Calculated properties

| formula | space group | case | method | remark | result | measured |
|---|---|---|---|---|---|---|
| cobalt distannide | I4/mcm | Zn on the Co site, on 1 of 8 sublattice sites | DFT (r2SCAN) | - | unit-cell parameter a 6.374 Å; lattice parameter c 5.479 Å; ⟨d⟩ from the doped site to its 10 NNs 2.796 Å; lattice volume change on a per-atom basis 2.998 % | - |
| Na2YInI6 | R3 | Mn on the Na site (site 2 of 2), on 1 of 6 sublattice sites | hybrid DFT (HSE06) | - | unit-cell parameter a 8.089 Å; lattice parameter c 21.85 Å; ⟨d⟩ from the doped site to its 6 NNs 3.055 Å; lattice volume change on a per-atom basis -2.195 % | - |
| Ca4Pd2N | I4/mmm | H substituting for N, 1 in 5 | DFT (r2SCAN) | - | unit-cell parameter a 4.674 Å; lattice parameter c 14.92 Å; ⟨d⟩ from the doped site to its 6 NNs 2.491 Å; lattice volume change on a per-atom basis -0.084 % | - |
| Mn2Co21B6 | Fm-3m | Al on the B site, on 1 of 6 sublattice sites | DFT (r2SCAN) | - | unit-cell parameter a 10.56 Å; ⟨d⟩ from the doped site to its 8 NNs 2.269 Å; lattice volume change on a per-atom basis 4.394 % | - |
| Sr3ScRhO6 | R-3c | Ir on the Rh site, on 1 of 4 sublattice sites | DFT (r2SCAN) | - | unit-cell parameter a 9.680 Å; lattice parameter c 11.06 Å; ⟨d⟩ from the doped site to its 6 NNs 2.074 Å; lattice volume change on a per-atom basis 0.211 % | - |
| Sr3Ag11 | C2/m | Hf on the Sr site (16-fold site), on 1 of 6 sublattice sites | DFT-PBEsol | - | unit-cell parameter a 14.48 Å; unit-cell parameter b 9.617 Å; lattice parameter c 4.517 Å; ⟨d⟩ from the doped site to its 16 NNs 3.272 Å; lattice volume change on a per-atom basis -2.620 % | - |
| Ta2V3Rh | P6_3/mmc | Ti on the Ta site, on 1 of 12 sublattice sites | DFT (r2SCAN) | - | unit-cell parameter a 4.984 Å; lattice parameter c 8.339 Å; ⟨d⟩ from the doped site to its 16 NNs 2.973 Å; lattice volume change on a per-atom basis -0.133 % | - |
| NbNiAl2 | P4/mmm | Cd substituting for Al, 1 in 16 | DFT (r2SCAN) | - | unit-cell parameter a 2.865 Å; lattice parameter c 6.976 Å; ⟨d⟩ from the doped site to its 4 NNs 2.603 Å; lattice volume change on a per-atom basis 1.202 % | - |
| CaYNi2As2 | P6_3/mmc | Mn on the Ni site, on 1 of 12 sublattice sites | DFT (r2SCAN) | - | unit-cell parameter a 4.042 Å; lattice parameter c 16.05 Å; ⟨d⟩ from the doped site to its 3 NNs 2.396 Å; lattice volume change on a per-atom basis 0.911 % | - |
| HfZr2TiS8 | P3m1 | - | r2SCAN+D3(BJ) | - | unit-cell parameter a 3.603 Å; lattice parameter c 23.24 Å | - |
| Au3VSe4 | P-43m | S substituting for Se, 1 in 16 | DFT (r2SCAN) | - | unit-cell parameter a 6.000 Å; ⟨d⟩ from the doped site to its 4 NNs 2.394 Å; lattice volume change on a per-atom basis -0.626 % | - |
| TlSnBr3 | Cmcm | - | DFT (r2SCAN) | - | unit-cell parameter a 4.353 Å; unit-cell parameter b 14.11 Å; lattice parameter c 11.11 Å | - |
| chalcopyrite silver aluminum telluride | - | Ti on the Al site, Ti doping level: 25% | hybrid DFT (HSE06) | - | unit-cell parameter a 6.373 Å; lattice parameter c 12.31 Å; ⟨d⟩ from the doped site to its 4 NNs 2.697 Å; lattice volume change on a per-atom basis 1.383 % | - |
| Ca2IrZn6 | P-3m1 | - | DFT (r2SCAN) | - | unit-cell parameter a 5.534 Å; lattice parameter c 6.013 Å; calculated density 6.921 g/cm3; average nearest-neighbor distance ⟨dNN⟩ 2.688 Å; mean nearest-neighbour (NN) distance of calcium for a coordination number of 18 3.275 Å | - |
| Cu3Au-type AuAg3 | - | - | DFT (r2SCAN) | - | unit-cell parameter a 4.106 Å; calculated density 12.48 g/cm3; average nearest-neighbor distance ⟨dNN⟩ 2.904 Å; mean nearest-neighbour (NN) distance of silver for a coordination number of 12 2.904 Å | - |
| RbYO2 | R-3m | Zr on the Y site, on 1 of 7 sublattice sites | DFT-PBEsol | - | unit-cell parameter a 3.436 Å; lattice parameter c 19.31 Å; ⟨d⟩ from the doped site to its 6 NNs 2.162 Å; lattice volume change on a per-atom basis -1.653 % | - |
| VTeSe4 | C2/m | Sb on the Te site, on 1 of 6 sublattice sites | r2SCAN+D3(BJ) | - | unit-cell parameter a 12.26 Å; unit-cell parameter b 3.652 Å; lattice parameter c 6.637 Å; ⟨d⟩ from the doped site to its 6 NNs 2.692 Å; lattice volume change on a per-atom basis -0.207 % | - |
| As4Se3 | R-3m | - | r2SCAN+D3(BJ) | - | unit-cell parameter a 3.749 Å; lattice parameter c 39.39 Å | - |
| KAgC2 | P4/mmm | - | DFT (r2SCAN) | - | unit-cell parameter a 4.252 Å; lattice parameter c 5.297 Å | - |
| Mg2CuInS4 | I-42m | Ag on the Cu site, on 1 of 4 sublattice sites | DFT (r2SCAN) | - | unit-cell parameter a 5.652 Å; lattice parameter c 11.19 Å; ⟨d⟩ from the doped site to its 4 NNs 2.532 Å; lattice volume change on a per-atom basis 1.850 % | - |
| BaCu2O4 | I41/a | - | DFT (r2SCAN) | - | unit-cell parameter a 6.270 Å; lattice parameter c 9.492 Å | - |
| MgPb2Sn2S5 | R3m | Se on the S site (site 3 of 5), on 1 of 15 sublattice sites | DFT (r2SCAN) | - | unit-cell parameter a 4.075 Å; lattice parameter c 50.61 Å; ⟨d⟩ from the doped site to its 6 NNs 2.901 Å; lattice volume change on a per-atom basis 0.871 % | - |
| dizirconium silicide | I4/mcm | Nb on the Si site, on 1 of 8 sublattice sites | DFT (r2SCAN) | - | unit-cell parameter a 6.627 Å; lattice parameter c 5.390 Å; ⟨d⟩ from the doped site to its 10 NNs 2.847 Å; lattice volume change on a per-atom basis 1.675 % | - |
| Mo2CrPdN | P4/mmm | - | DFT (r2SCAN) | doubtful | unit-cell parameter a 4.078 Å; lattice parameter c 3.979 Å; calculated density 9.143 g/cm3; average nearest-neighbor distance ⟨dNN⟩ 2.181 Å; mean nearest-neighbour (NN) distance of molybdenum for a coordination number of 2 2.039 Å | - |
| InGa3AlSb5 | Cm | - | hybrid DFT (HSE06) | - | unit-cell parameter a 22.87 Å; unit-cell parameter b 4.403 Å; lattice parameter c 6.226 Å; calculated density 5.283 g/cm3; average nearest-neighbor distance ⟨dNN⟩ 2.675 Å; angle β between the conventional lattice vectors a and c 105.8 ° | - |
| imiterite (Ag2HgS2) | - | - | hybrid DFT (HSE06) | - | unit-cell parameter a 4.123 Å; unit-cell parameter b 7.984 Å; lattice parameter c 6.774 Å; calculated density 7.578 g/cm3; average nearest-neighbor distance ⟨dNN⟩ 2.438 Å; angle β between the conventional lattice vectors a and c 109.2 ° | a = 4.039, b = 8.005, c = 6.581 Å (diffraction, on the paper's own axes), density 7.846 g/cm³ (imiterite, calculated from cell, X-ray) |
| CdSn2I6 | C2/m | - | HSE06+D3 | - | unit-cell parameter a 16.37 Å; unit-cell parameter b 4.430 Å; lattice parameter c 10.52 Å; calculated density 4.995 g/cm3; average nearest-neighbor distance ⟨dNN⟩ 3.076 Å; angle β between the conventional lattice vectors a and c 104.6 ° | - |
| Zr6AgGa | Pm-3 | - | DFT (r2SCAN) | - | unit-cell parameter a 5.516 Å; calculated density 7.174 g/cm3; average nearest-neighbor distance ⟨dNN⟩ 2.839 Å; mean nearest-neighbour (NN) distance of gallium for a coordination number of 12 3.083 Å | - |
| Sc3Cu2Ga9 | Immm | - | DFT (r2SCAN) | - | unit-cell parameter a 4.015 Å; unit-cell parameter b 9.753 Å; lattice parameter c 11.72 Å | - |
| Hg5SSeTe3 | Cm | Cl on the Te site (site 3 of 3), on 1 of 9 sublattice sites | DFT-PBEsol | - | unit-cell parameter a 7.737 Å; unit-cell parameter b 4.467 Å; lattice parameter c 18.51 Å; ⟨d⟩ from the doped site to its 4 NNs 2.998 Å; lattice volume change on a per-atom basis 0.237 % | - |
| CsBi2F7 | - | (100) slab, approximately 7 Å thick, indexed in the unit cell of the ordered structure | DFT-PBEsol | - | unit-cell parameter a 4.533 Å; unit-cell parameter b 11.84 Å; average nearest-neighbor distance ⟨dNN⟩ 2.312 Å; out-of-plane distance between the outermost atoms 6.478 Å | - |
| Pt2BiSb | P-6m2 | - | DFT (r2SCAN) | - | unit-cell parameter a 4.284 Å; lattice parameter c 5.536 Å | - |